Calculated properties

Task: estimate the r2SCAN meta-GGA result for TaWNb2Si4P4 in I4mm.
Answer: cell length a 4.833 Å, lattice constant c 15.31 Å, density 7.306 g cm⁻³ and mean nearest-neighbour distance 2.541 Å

Q: What does HSE06 hybrid DFT give for In2Ga2BAs5 in I-4m2?
A: The cell length a is 5.600 Å, the cell length b is 5.600 Å, the lattice constant c is 29.14 Å, the density is 5.483 g cm⁻³ and the mean nearest-neighbour distance is 2.414 Å.

Task: estimate the HSE06+D3 result for HP1-silicon disulfide in P2_1/c.
Answer: cell length a 6.398 Å, cell length b 7.889 Å, lattice constant c 5.862 Å, density 2.131 g cm⁻³, mean nearest-neighbour distance 2.123 Å and angle between the a and c axes of the conventional cell 103.7 °
As measured, SiS2 (Ibam) has a density of 2020 kg/m³ (298 K).

Q: What does HSE06+D3 give for C6H12O2 in P-1?
A: The cell length a is 4.624 Å, the cell length b is 7.589 Å, the lattice constant c is 9.927 Å, the density is 1.149 g cm⁻³ and the mean nearest-neighbour distance is 1.116 Å.
In the lab, it shows a = 4.727, b = 7.696, c = 10.139 Å (single crystal, 150 K, single-crystal X-ray diffraction, on the paper's own axes).

Q: What does r2SCAN meta-GGA give for Ni12AlAgCu2 in P-1 (biaxially strained by +3% in the (010) plane)?
A: The cell length a is 4.450 Å, the cell length b is 6.487 Å, the lattice constant c is 6.850 Å, the density is 8.765 g cm⁻³, the mean nearest-neighbour distance is 2.439 Å and the shortest Ag–neighbor distance in the first coordination shell is 2.536 Å.

Q: What does r2SCAN meta-GGA give for Ta5Pd2 in I4/mmm?
A: The cell length a is 3.286 Å, the lattice constant c is 22.21 Å, the density is 15.47 g cm⁻³, the mean nearest-neighbour distance is 2.773 Å, the shortest Ta–neighbor distance in the first coordination shell is 2.716 Å and the longest center-to-vertex distance in the Ta coordination polyhedron is 3.342 Å.

Task: estimate the r2SCAN meta-GGA result for Nb3B4 in Immm ([100] axis strained uniaxially by +2.4%).
Answer: cell length a 3.220 Å, cell length b 3.279 Å, lattice constant c 14.05 Å, density 7.209 g cm⁻³, mean nearest-neighbour distance 2.077 Å and shortest B–neighbor distance in the first coordination shell 1.797 Å
In experiments on Nb3B4 (Immm), a = 3.137, b = 3.305, c = 14.82 Å (diffraction, on the paper's own axes). In experiments on unstrained Nb3B4 (Immm), the density is 7.3 g/cm³.

Task: estimate the HSE06 hybrid DFT result for MgHgTe2 in Pmn2_1.
Answer: cell length a 4.618 Å, cell length b 9.179 Å, lattice constant c 6.513 Å, density 5.775 g cm⁻³, mean nearest-neighbour distance 2.808 Å and shortest Hg–neighbor distance in the first coordination shell 2.837 Å

Q: What does r2SCAN+D3(BJ) give for Ni2Se3S in C2/m (-0.75% biaxial strain in the (010) plane)?
A: The cell length a is 11.42 Å, the cell length b is 3.508 Å, the lattice constant c is 11.35 Å, the density is 6.300 g cm⁻³, the mean nearest-neighbour distance is 2.325 Å and the shortest Ni–neighbor distance in the first coordination shell is 2.238 Å.

Q: What does r2SCAN meta-GGA give for Hg4ZnSeTe4 in R3m ([0001] axis strained uniaxially by +1%)?
A: The cell length a is 4.519 Å, the lattice constant c is 56.11 Å, the density is 7.314 g cm⁻³, the mean nearest-neighbour distance is 2.743 Å, the shortest Hg–neighbor distance in the first coordination shell is 2.675 Å and the longest center-to-vertex distance in the Hg coordination polyhedron is 2.852 Å.

Task: estimate the r2SCAN meta-GGA result for Cu2CdGeTe4 in I-42m (+1.2% biaxial strain in the (001) plane).
Answer: cell length a 6.257 Å, lattice constant c 11.82 Å, density 5.903 g cm⁻³, mean nearest-neighbour distance 2.623 Å, shortest Cu–neighbor distance in the first coordination shell 2.581 Å and longest center-to-vertex distance in the Cu coordination polyhedron 2.581 Å
In experiments on unstrained Cu2CdGeTe4 (tetragonal, I-42m), a = 6.14 Å (XRD) and the density is 6.05 g/cm³.

Q: What does r2SCAN meta-GGA give for Cd2Hg4S3Se3 in Cm (-0.8% biaxial strain in the (100) plane)?
A: The cell length a is 18.78 Å, the cell length b is 4.249 Å, the lattice constant c is 8.496 Å, the density is 6.841 g cm⁻³, the mean nearest-neighbour distance is 2.594 Å and the shortest Cd–neighbor distance in the first coordination shell is 2.552 Å.

Q: What does r2SCAN meta-GGA give for Ta4AlW5 in P4/mmm?
A: The cell length a is 3.277 Å, the lattice constant c is 15.39 Å, the density is 16.78 g cm⁻³, the mean nearest-neighbour distance is 2.768 Å, the shortest Al–neighbor distance in the first coordination shell is 2.686 Å and the longest center-to-vertex distance in the Al coordination polyhedron is 3.277 Å.

Task: estimate the r2SCAN meta-GGA result for MgAgGaSe3 in Cm.
Answer: cell length a 13.75 Å, cell length b 4.076 Å, lattice constant c 6.024 Å, density 4.786 g cm⁻³, mean nearest-neighbour distance 2.465 Å and angle between the a and c axes of the conventional cell 115.6 °

Q: What does r2SCAN meta-GGA give for IrPd2Ge4 in P-1 ([001] axis strained uniaxially by -1%)?
A: The cell length a is 3.339 Å, the cell length b is 6.287 Å, the lattice constant c is 6.385 Å, the density is 9.874 g cm⁻³, the mean nearest-neighbour distance is 2.500 Å and the shortest Ge–neighbor distance in the first coordination shell is 2.490 Å.

Task: estimate the r2SCAN meta-GGA result for Ru4SiGe in Pmn21.
Answer: cell length a 4.053 Å, cell length b 5.321 Å, lattice constant c 7.460 Å, density 10.42 g cm⁻³ and mean nearest-neighbour distance 2.471 Å

Task: estimate the r2SCAN meta-GGA result for NiZn2O4 in Imma (biaxially strained by -0.75% in the (010) plane).
Answer: cell length a 5.717 Å, cell length b 5.832 Å, lattice constant c 8.454 Å, density 5.973 g cm⁻³, mean nearest-neighbour distance 1.908 Å and shortest Ni–neighbor distance in the first coordination shell 1.864 Å

Q: What does r2SCAN meta-GGA give for BaScSiF in P4/nmm?
A: The cell length a is 4.648 Å, the lattice constant c is 9.317 Å, the density is 3.785 g cm⁻³ and the mean nearest-neighbour distance is 2.697 Å.

Q: What does HSE06 hybrid DFT give for Pb2Zn2S3Te in Amm2?
A: The cell length a is 4.121 Å, the cell length b is 9.188 Å, the lattice constant c is 11.85 Å, the density is 5.690 g cm⁻³, the mean nearest-neighbour distance is 2.552 Å and the shortest Pb–neighbor distance in the first coordination shell is 2.820 Å.

Q: What does rev-vdW-DF2 give for Ti3VS3Se5 in P3m1?
A: The cell length a is 3.384 Å, the lattice constant c is 24.52 Å, the density is 4.683 g cm⁻³, the mean nearest-neighbour distance is 2.497 Å, the shortest V–neighbor distance in the first coordination shell is 2.416 Å and the longest center-to-vertex distance in the V coordination polyhedron is 2.416 Å.

Q: What does r2SCAN meta-GGA give for La4ZnCd2HgSi4 in C2 (6 GPa)?
A: The cell length a is 6.053 Å, the cell length b is 14.98 Å, the lattice constant c is 6.050 Å, the density is 7.018 g cm⁻³, the mean nearest-neighbour distance is 2.700 Å and the shortest Si–neighbor distance in the first coordination shell is 2.359 Å.

Task: estimate the r2SCAN meta-GGA result for Ta3NbMo4 in P4/mmm.
Answer: cell length a 4.553 Å, lattice constant c 6.437 Å, density 12.69 g cm⁻³ and mean nearest-neighbour distance 2.787 Å

Q: What does r2SCAN+D3(BJ) give for gray As in R-3m (+1.5% uniaxial strain along [11-20])?
A: The cell length a is 3.755 Å, the density is 5.740 g cm⁻³, the mean nearest-neighbour distance is 2.506 Å, the shortest As–neighbor distance in the first coordination shell is 2.506 Å, the longest center-to-vertex distance in the As coordination polyhedron is 2.526 Å and the average transverse strain is -0.714 %.
As measured, unstrained As (grey, R-3m) has a density of 5.73 g/cm³ (293 K). As measured, unstrained As (α (A7), R-3m) has a = 3.76, c = 10.55 Å (hexagonal axes).

Q: What does r2SCAN meta-GGA give for GeSi10C5 in P3m1?
A: The cell length a is 3.416 Å, the lattice constant c is 23.02 Å, the density is 2.951 g cm⁻³, the mean nearest-neighbour distance is 1.994 Å, the shortest Ge–neighbor distance in the first coordination shell is 2.082 Å and the longest center-to-vertex distance in the Ge coordination polyhedron is 2.082 Å.